Calculated properties

Calculations on the (11-20) surface of InGaAl2Sb4 (R3m) (6.6 Å film) with DFT-PBE (remark: doubtful) yield a work function of 4.74 eV.

With DFT-PBEsol, we obtain for a neutral O vacancy (VO) (site 3 of 4) in SnGeSi2O8 (C2) (24-atom supercell) a largest shift of a host atom of 0.483 Å.

Calculations on a Cl-on-O substitution (ClO) (site 2 of 3) in chromium(VI) oxide (CrO3) (Ama2) (substituted fraction x = 1/24) with DFT-r2SCAN (remark: doubtful: it includes the strain energy of another functional's geometry) yield a substitution energy of 0.40 eV.

With rev-vdW-DF2, we obtain for a free-standing 2D crystal of germanane (germanium monohydride) (P-3m1) (thickness of 2 layers) a cleavage energy of 0.17 J/m².

With DFT (LDA), we obtain for a (010) slab of orthorhombic zinc monoantimonide (Pbca) (11.7 Å thick) an electron affinity of 4.18 eV.

Calculations on a (001) slab of Ta3Ge4Si2 (C2) (20.0 Å thick) with MS2 (remark: doubtful: it includes the strain energy of another functional's geometry) yield a surface energy of 2.34 J/m².

Calculations on oP10-chromium tetraboride with DFT-PBE yield a volume of 7.4 Å³ per atom. When CrB4 (Immm) is measured, the volume is 7.45 Å³/atom (diffraction).

With CHGNet 0.3.0 (machine-learned potential), we obtain for tetragonal tungsten silicide (I4/mmm) a volume of 13.6 Å³ per atom. As measured, it has a volume of 13.48 Å³/atom (diffraction).

With HSE03, we obtain for a (100) slab of HfZrTi2O8 (hafnium zirconium titanium oxide) (Imm2) (10.1 Å thick) a computed band gap of 3.00 eV.

With DFT-PBEsol, we obtain for a (11-20) slab of hexagonal zinc telluride (P63mc) (8.6 Å thick) a mean distance to the nearest neighbour of 2.580 Å, a distance between the film's outermost nuclei of 6.806 Å and a shortest distance between two atoms of 2.560 Å.

Calculations on a (100) slab of platinum dibismuthide (PtBi2) (I4/mmm) (8.5 Å thick) with DFT-PBEsol yield a density of states within about 0.2 eV of the Fermi level of 0.487 states/eV per atom.

With DFT-PBE, we obtain for a (100) slab of Mn2FeSn intermetallic (Ama2) (6.4 Å thick) a work function of 4.31 eV.

Calculations on a film with its surfaces parallel to the (010) planes of CoFe intermetallic (roughly 10 Å in thickness, a {110} face of the cubic parent, outermost iron substituted with titanium) with DFT (LDA) yield a net magnetic moment of 1.23 μB per atom.

With r2SCAN+D3(BJ), we obtain for Rb2SeBr3Cl3 (R-3m) a volume of 29.9 Å³ per atom.

With revPBE, we obtain for YAl2InN4 (yttrium aluminum indium nitride) (Pmmm) a volume of 11.8 Å³ per atom.

With DFT-PBE, we obtain for a Mn-on-Cr substitution (MnCr) in Mo3CrN4 (molybdenum chromium nitride) (P-6m2) (substituted fraction x = 1/4) a density of states within about 0.4 eV of the Fermi level of 0.529 states/eV per atom, a spin polarisation near the Fermi level of 14.26 % and a largest spin moment on one atom of 2.470 μB.